Simulation summary

monoclinic Si2Se3S (C2, no. 5); r²SCAN; volume 25 Å³ per atom
rhombohedral CsLi2RhCl6 (R-3, no. 148); r²SCAN; volume 28 Å³ per atom
monoclinic Au2Al2SSe3 (C2, no. 5); LDA (remark: doubtful: it relaxed to a cell whose proportions differ from the given one's by over 8%); volume 22 Å³ per atom
B2NP (P-4m2), +2% uniaxial strain along [001]; r2SCAN+D4; volume 9 Å³ per atom
CsRb3Sr2Ca2As4 (Fmm2); r²SCAN; volume 38 Å³ per atom
monoclinic RbKAuAs (P2_1/m, no. 11); PBEsol; volume 30 Å³ per atom
GaAs, -1% biaxial strain in the (110) plane; PBEsol; volume 22 Å³ per atom [experiment: unstrained GaAs (F-43m): volume = 22.59 Å³/atom (diffraction)]
monoclinic Cd2Si2PSbAs2 (C2, no. 5); MS0; volume 25 Å³ per atom
trigonal MgZn3Se2Te2 (P3m1, no. 156), at 4 GPa; MS2; volume 25 Å³ per atom
MgRhCu2 (I-4m2); rSCAN; volume 13 Å³ per atom
cubic FeRuRhGe (F-43m, no. 216); HISS; volume 13 Å³ per atom
Ga2SSe2 (Imm2); HSE06; volume 25 Å³ per atom
hexagonal TiIr3 (P6_3/mmc, no. 194); PBEsol; volume 14 Å³ per atom [experiment: TiIr3 (Pm-3m): volume = 14.36 Å³/atom (diffraction)]
orthorhombic MoIrAl (Imma, no. 74); PBEsol; volume 14 Å³ per atom
orthorhombic PbHg2ZnTe2S2 (Pmm2, no. 25); optB88-vdW; volume 32 Å³ per atom
cubic VRhSb (F-43m, no. 216); r²SCAN; volume 18 Å³ per atom
3R-NbSe2, +0.5% biaxial strain in the (0001) plane; rVV10; volume 23 Å³ per atom [experiment: unstrained NbSe2 (R3m): volume = 21.62 Å³/atom (diffraction)]
cubic Na3Sb (Fm-3m, no. 225); HSE06; volume 26 Å³ per atom [experiment: Na3Sb (P63/mmc): volume = 29.48 Å³/atom (diffraction)]
CrCu2Pd (P4/mmm); PBEsol; volume 13 Å³ per atom
orthorhombic Ag2Al (Cmcm, no. 63); SOGGA; volume 16 Å³ per atom
trigonal Na2Se (P-3m1, no. 164); HSE06; volume 32 Å³ per atom [experiment: Na2Se (Fm-3m): volume = 26.31 Å³/atom (diffraction)]
cubic Y6SnSiC2 (Fm-3m, no. 225); HSE06; volume 23 Å³ per atom
trigonal Ru3Rh2Ag (P3m1, no. 156); optB88-vdW; volume 15 Å³ per atom
rhombohedral SnGeSeTe (R3m, no. 160), at 0.5 GPa; PBEsol; volume 26 Å³ per atom
NbOIBr (P1); vdW-DF3-opt2; volume 25 Å³ per atom
tetragonal Ba2ZrTiN4 (P4mm, no. 99); PBEsol; volume 17 Å³ per atom
orthorhombic B4PAsSb2 (Pmm2, no. 25); HSE06; volume 15 Å³ per atom
Cu2Ga2Se3S (C2), at 4 GPa; HSE06; volume 20 Å³ per atom
ZrS (Cmcm); HSE06; volume 17 Å³ per atom [experiment: ZrS (P4/nmm): volume = 19.88 Å³/atom (diffraction)]
CsK2Au3Bi2 (R-3m); rev-vdW-DF2; volume 32 Å³ per atom
tetragonal PdPt5Sn2 (I4/mmm, no. 139); r²SCAN; volume 16 Å³ per atom
calcite-type SrCO3 (R-3c, no. 167); r²SCAN; volume 14 Å³ per atom [experiment: SrCO3 (Pnma): volume = 12.84 Å³/atom (diffraction)]